- MgAl2GeN4 (I-42m), biaxial ε_∥ = -1.5%, (100) plane: DFT-PBEsol E_strain 4.125 meV atom⁻¹, average in-plane stress (tensile positive) -4.005 GPa
- HgZn3Se2Te2 (R3m): DFT-r2SCAN mean atomic volume 27.2 Å^3/atom
- scandium indium gallium nitride Sc4InGaN6 (P2/m): DFT-r2SCAN (remark: doubtful) m_h* (harmonic average over directions) 0.429 mₑ
- yttrium copper phosphide YCuP (P-6m2): DFT (LDA) D(E) averaged from about 0.2 eV below to about 0.2 eV above E_F 0.476 states/eV per atom, Fermi-surface average of v_F 4.552 10⁵ m/s
- CdScAsS (R3m): PET-MAD-S 1.6 (machine-learned potential) lowest zone-centre optic mode frequency (negative when imaginary) 46.35 cm⁻¹
- strontium lanthanum tin oxide SrLa2SnO6 (R-3), under uniaxial strain of -3% in the [11-20] direction: DFT-PBEsol (remark: without LO-TO splitting) ω_max(Γ) 617 cm⁻¹
- LiTi2IO6 (R3): DFT-r2SCAN ΔH_f -2.18 eV/atom
- InGa5P4As2 (P3m1), cell parameters taken from InAl5P4As2: SCAN computed bandgap energy 0.69 eV
- CsNaMg2As2 (P4mm): DFT-r2SCAN mean atomic volume 29.2 Å^3/atom
- MoSiC2 (P3m1): MACE-MPA-0 (machine-learned potential) mean atomic volume 11.5 Å^3/atom
- ScTiRe4 intermetallic (F-43m): r2SCAN+rVV10 ΔH_f -0.25 eV/atom
- RbBrF2 (P63/mmc), [0001]–[1-100] shear strain: +1.5%: DFT-HSE06 computed lowest direct band-gap energy E_dir 4.627 eV
- Ca4Ni intermetallic (Pm-3m): DFT (LDA) ΔH_f -0.04 eV/atom
- O (P42/mnm), at 1.5 GPa: rVV10 net spin moment 1.00 μB per atom
- ordered In0.75Ga0.25Te0.5Se0.25S0.25 (Cm): DD-RSH-CAM computed bandgap energy 1.50 eV
- MgZnO2 (P4/mmm): DFT-HSE06 computed bandgap energy 3.45 eV [expt.: MgZnO2 (alloy, P63mc): band gap 4.5 eV (film)]